Calculated properties

RbGdF4 (space group P4/mmm)
functional: r2SCAN meta-GGA
atomic volume: 16.8 Å^3/atom

NaZnPSe4 (space group I-4)
functional: HSE06 hybrid DFT
computed minimum direct energy gap: 3.11 eV

YMn4Au3 (space group P4/mmm)
functional: r2SCAN meta-GGA
largest atom-resolved magnetic moment: 4.09 μB
magnetisation μ0M: 0.00 T
magnitude of the spin polarization at the Fermi level: 0.0 %
lowest energy among non-FM spin configurations, referenced to FM: -355 meV per magnetic atom

tetragonal Ruddlesden-Popper Sr3Hf2O7, spin polarisation off
functional: DFT (PBE)
rigidity modulus: 78 GPa
Young's modulus E: 196 GPa

Mg3Pt5O8 (space group P-4m2)
functional: r2SCAN meta-GGA
atomic volume: 11.7 Å^3/atom

Tl4AgInTe4 (space group I222)
functional: DFT (PBEsol)
computed minimum direct energy gap: 0.87 eV

Li2UF8 (space group I4/m)
functional: r2SCAN+rVV10
formation energy from the elements: -3.37 eV/atom

Eu2BeSi3 (space group Fmmm)
functional: r2SCAN meta-GGA
calculated density: 5.46 g/cm³
crystal binding energy relative to isolated atoms: 4.28 eV/atom
D(EF): 0.59 per eV per atom

Sc2Cu2Be15 (space group R-3m)
functional: DFT (PBE)
atomic volume: 9.9 Å^3/atom

ZrMnFe4 (space group F-43m)
functional: r2SCAN meta-GGA
total magnetic moment per atom: 2.01 μB/atom

ZrO2 (space group P4/n)
functional: HSE06 hybrid DFT
computed minimum direct energy gap: 5.18 eV
observed: ZrO2 (monoclinic, P21/c): smallest direct gap = 5.3 eV (electron energy loss spectroscopy)

Pb4O(BO3)(PO4) (space group P21/c)
functional: r2SCAN+rVV10
formation energy from the elements: -1.93 eV/atom

TlV3O8 (space group P21/m)
functional: r2SCAN meta-GGA
calculated density: 4.92 g/cm³
E_compound − E_competing phases: -5 meV per atom
crystal binding energy relative to isolated atoms: 5.57 eV/atom

FeMo2O6 (space group P-421m)
functional: r2SCAN+U
transport spin polarization for the optimal current direction: 0.0 %
maximal altermagnetic spin-splitting energy: 0.00 eV
average altermagnetic spin splitting: 0.000 eV
energy by which the lowest altermagnetic ordering is favored over its best non-AM competitor: -30.2 meV per magnetic atom

Sc2FeB2 (space group P4/nmm)
functional: r2SCAN meta-GGA
formation energy from the elements: -0.04 eV/atom

gahnite (zinc aluminate)
functional: HSE06 hybrid DFT
formation energy from the elements: -2.76 eV/atom
observed: formation enthalpy = -2067 kJ/mol (cubic)

Ti5Si3 (pentatitanium trisilicide) (space group I4/mcm)
functional: r2SCAN meta-GGA
atomic volume: 15.4 Å^3/atom
observed: Ti5Si3 (P63/mcm): volume = 15.57 Å³/atom (diffraction)

FeHfF6 (space group P-1)
functional: PBEsol+U+V (U and V by linear response)
PBEsol+U+V band gap: 5.28 eV

angelellite (Fe4O3(AsO4)2) (space group P-1)
functional: r2SCAN+U
atomic volume: 11.3 Å^3/atom
observed: volume = 11.08 Å³/atom (diffraction)

Tl2SnSb2Te6 (space group P-3)
functional: r2SCAN+rVV10
atomic volume: 35.5 Å^3/atom

Cs2Ba2BiI3 (space group R-3m)
functional: r2SCAN+rVV10
formation energy from the elements: -1.67 eV/atom

ScTaO4 (scandium tantalate) (space group P2_1)
functional: r2SCAN meta-GGA
atomic volume: 10.9 Å^3/atom

Cs3KO (space group P6_3/mmc)
functional: HSE06 hybrid DFT
computed Eg: 0.00 eV

TaIrBe (space group Pnma)
functional: DFT (PBEsol)
computed Eg: 0.00 eV